Simulation summary

According to DFT (r2SCAN), BaSrMnWO6 [F-43m] (12 GPa) has a computed band gap E$_g$ of 0.00 eV.
According to DFT (r2SCAN), Mg3Zn5Te8 [Pmm2] (Pmm2 order with 54% unlike pairs) has a ΔE$_f$ of -0.73 eV per atom.
According to DFT-PBEsol, ScIn$_2$GaO$_6$ [R3, no. 146] (+1% uniaxial strain along [1-100]) has a V/N of 11.6 Å³/atom.
According to DFT-PBEsol, PtRu$_3$SiGe$_3$ [Pm, no. 6] has a near-Fermi-level density of states (DOS, window half-width ≈ 0.2 eV) of 0.491 states/eV per atom.
According to rev-vdW-DF2, MgZnCl4 [P-4m2] (-2% uniaxial strain along [110]) (remark: doubtful) has a direction-averaged hole mass m$_h$ (harmonic mean) of 1.771 m_e.
At the DFT-PBE level, TiW$_3$ [Ama2, no. 40] shows a near-Fermi-level density of states (DOS, window half-width ≈ 0.2 eV) of 0.909 states/eV per atom.
At the SevenNet-0 (machine-learned potential) level, quartz (SiO$_2$) [P3$_1$21, no. 152] shows a ΔE$_f$ of -2.84 eV per atom. In the lab, it shows a formation enthalpy of -911 kJ/mol (α-quartz, 298 K).
At the DFT-PBEsol level, tetragonal GeO$_2$ (at 15 GPa) shows a volume change of -5.565 %.
According to PET-OMat-S (machine-learned potential), Ba2HgZnO4 [P4/mmm] has a compression modulus of 53 GPa.
According to WC, RuIr2NiSi8 [Cm] (on the lattice of RuCo2NiSi8) has a near-Fermi-level density of states (DOS, window half-width ≈ 0.4 eV) of 0.321 states/eV per atom.
According to DFT-PBE, Ru$_5$Ni [P-6m2, no. 187] has a cell parameter a of 2.705 Å, a unit-cell edge length c of 12.67 Å, a mass per unit volume of 11.66 g cm⁻³ and a ⟨d$_{NN}$⟩ of 2.612 Å.
According to DFT (LDA), HfSnO$_4$ [Cmmm, no. 65] has a direction-averaged hole mass m$_h$ (harmonic mean) of 1.621 m_e.
According to DFT-PBEsol, Pt$_3$Hg [Pm-3m, no. 221] has a near-Fermi-level density of states (DOS, window half-width ≈ 0.2 eV) of 0.991 states/eV per atom and a Fermi-surface average of v$_F$ of 3.857 10⁵ m/s.
According to DFT-PBE, TaSi$_5$C$_6$ [R3, no. 146] (remark: doubtful) has a near-Fermi-level density of states (DOS, window half-width ≈ 0.4 eV) of 0.221 states/eV per atom.
According to MACE-MPA-0 (machine-learned potential), Sn$_5$Cu$_3$O$_8$ [P4mm, no. 99] (remark: doubtful: it includes the strain energy of another functional's geometry) has a ΔE$_f$ of -1.11 eV per atom.
According to rSCAN, Li$_2$Al$_2$SiGe$_3$O$_{12}$ [P1, no. 1] (+1.6% uniaxial strain along [100]) (remark: doubtful) has a direction-averaged hole mass m$_h$ (harmonic mean) of 2.800 m_e.
According to DFT (LDA), Ga$_4$AlP$_2$As$_3$ [R3m, no. 160] has an electron band mass of 0.08 m_e.
At the DFT-PBE level, Al$_3$InN$_4$ [Pm-3m, no. 221] (remark: doubtful) shows a direction-averaged hole mass m$_h$ (harmonic mean) of 0.417 m_e.
According to DFT-PBE, Sc$_3$In$_2$N$_5$ [R-3m, no. 166] (-0.75% biaxial strain in the (0001) plane) has a cell parameter a of 3.239 Å, a unit-cell edge length c of 39.48 Å, a mass per unit volume of 6.034 g cm⁻³, a ⟨d$_{NN}$⟩ of 2.268 Å, a shortest Sc–neighbor distance in the first coordination shell of 2.247 Å and a longest Sc–neighbour distance in the first coordination sphere of 2.278 Å.
At the PBE+D3(BJ) level, ZrBr [R-3m] shows a Fermi-surface average of v$_F$ of 1.935 10⁵ m/s.
According to DFT (r2SCAN), CaIn$_2$ [Fd-3m, no. 227] has a mass per unit volume of 5.532 g cm⁻³, a ⟨d$_{NN}$⟩ of 3.235 Å, a cell parameter a of 8.652 Å and an average of the 6 shortest interatomic distances from the In site of 3.059 Å.
At the DFT-PBE level, B1 YN shows a V/N of 14.9 Å³/atom. When it is measured, the volume is 14.50 Å³/atom (diffraction).
According to DFT-PBE, NaLiSiH6 [F-43m] (-0.5% uniaxial strain along [111]) has a strain energy per atom of 0.069 meV per atom and an axial stress under uniaxial loading (tensile positive) of -0.265 GPa.
According to DFT (r2SCAN), Ag$_2$CuSn [P-6m2, no. 187] (remark: doubtful) has a near-Fermi-level density of states (DOS, window half-width ≈ 0.2 eV) of 0.325 states/eV per atom.
At the GFN1-xTB (tight binding) level, 2H-Si (+1.6% uniaxial strain along [0001]) shows a V/N of 22.2 Å³/atom. Measurements on unstrained Si (Fd-3m) find a volume of 20.02 Å³/atom (298 K, diffraction).
According to DFT-PBEsol, SiGe$_3$ [P3m1, no. 156] (-0.75% biaxial strain in the (0001) plane) has a computed direct band gap of 0.338 eV.
According to DFT (r2SCAN), AuInSnO$_4$ [Pmc2$_1$, no. 26] has a mass per unit volume of 8.865 g cm⁻³, a ⟨d$_{NN}$⟩ of 2.075 Å, a cell parameter a of 3.200 Å, a b lattice parameter of 5.853 Å, a unit-cell edge length c of 9.892 Å and an average of the 3 shortest interatomic distances from the Au site of 2.331 Å.
At the PBE+D3(BJ) level, Bi$_4$S$_3$Te$_3$ [R3m, no. 160] (+2% uniaxial strain along [1-100]) shows a V/N of 29.4 Å³/atom.
According to DFT-PBE, ZrPtGe [F-43m, no. 216] has a direction-averaged hole mass m$_h$ (harmonic mean) of 0.394 m_e, a G$_H$ of 60.28 GPa, a VRH Young's modulus of 160.0 GPa, an elastic modulus C$_{11}$ of 210.2 GPa and an elastic modulus C$_{12}$ of 126.0 GPa.
According to HSE06@PBE, ilmenite-type NaNbO$_3$ [R-3, no. 148] has a computed direct band gap of 6.143 eV. Measurements on NaNbO3 (Pbcm) find a smallest direct gap of 4.45 eV (295 K, spectroscopic ellipsometry).
According to DFT-PBE, GeSiO$_4$ [Cm, no. 8] (-1% biaxial strain in the (100) plane) has a longest Si–neighbour distance in the first coordination sphere of 1.652 Å.
According to DFT (r2SCAN), HfTiC2 [C2/m] (+3.6% biaxial strain in the (100) plane) has a cell parameter a of 10.36 Å, a b lattice parameter of 3.298 Å, a unit-cell edge length c of 5.702 Å, a mass per unit volume of 8.679 g cm⁻³, a ⟨d$_{NN}$⟩ of 2.239 Å and a shortest C–neighbor distance in the first coordination shell of 2.206 Å.